Simulation summary

At the G0W0@r2SCAN level, orthorhombic CdAl4As4S in Pmn21, no. 31 (start: r²SCAN) shows a smallest vertical quasi-particle gap at the G₀W₀ level with an r²SCAN reference of 2.65 eV and an energy difference between the lowest direct and fundamental quasiparticle gaps (G₀W₀, r²SCAN starting point) of 0.00 eV. At the G0W0@r2SCAN level, monoclinic BiCdS2Br in C2/m, no. 12 (start: r²SCAN) shows a smallest vertical quasi-particle gap at the G₀W₀ level with an r²SCAN reference of 2.74 eV and an energy difference between the lowest direct and fundamental quasiparticle gaps (G₀W₀, r²SCAN starting point) of 0.00 eV. At the G0W0@r2SCAN level, LuGaO3 in P63cm (start: r²SCAN) shows a smallest vertical quasi-particle gap at the G₀W₀ level with an r²SCAN reference of 5.21 eV and an energy difference between the lowest direct and fundamental quasiparticle gaps (G₀W₀, r²SCAN starting point) of 0.00 eV. At the G0W0@r2SCAN level, gallium nitride (start: r²SCAN) shows a smallest vertical quasi-particle gap at the G₀W₀ level with an r²SCAN reference of 3.50 eV and an energy difference between the lowest direct and fundamental quasiparticle gaps (G₀W₀, r²SCAN starting point) of 0.00 eV. As measured, GaN (P63mc) has a band gap of 3.4 eV (hexagonal). According to G0W0@r2SCAN, orthorhombic PdGeS in Pca21, no. 29 (start: r²SCAN) has a smallest vertical quasi-particle gap at the G₀W₀ level with an r²SCAN reference of 1.09 eV and an energy difference between the lowest direct and fundamental quasiparticle gaps (G₀W₀, r²SCAN starting point) of 0.47 eV. According to G0W0@r2SCAN, tetragonal SmSF in P4/nmm, no. 129 (remark: 4f levels left out) has a smallest vertical quasi-particle gap at the G₀W₀ level with an r²SCAN reference of 2.88 eV and an energy difference between the lowest direct and fundamental quasiparticle gaps (G₀W₀, r²SCAN starting point) of 0.00 eV. Measurements on it find a band gap of 2.53 eV (optical absorption edge). According to G0W0@r2SCAN, rhombohedral Ga3O3N in R-3m, no. 166 (start: r²SCAN) has a smallest vertical quasi-particle gap at the G₀W₀ level with an r²SCAN reference of 3.93 eV and an energy difference between the lowest direct and fundamental quasiparticle gaps (G₀W₀, r²SCAN starting point) of 0.00 eV. At the G0W0@r2SCAN level, corundum-type Mg4Ta2O9 in P-3c1, no. 165 (start: r²SCAN) shows a smallest vertical quasi-particle gap at the G₀W₀ level with an r²SCAN reference of 7.00 eV and an energy difference between the lowest direct and fundamental quasiparticle gaps (G₀W₀, r²SCAN starting point) of 0.00 eV.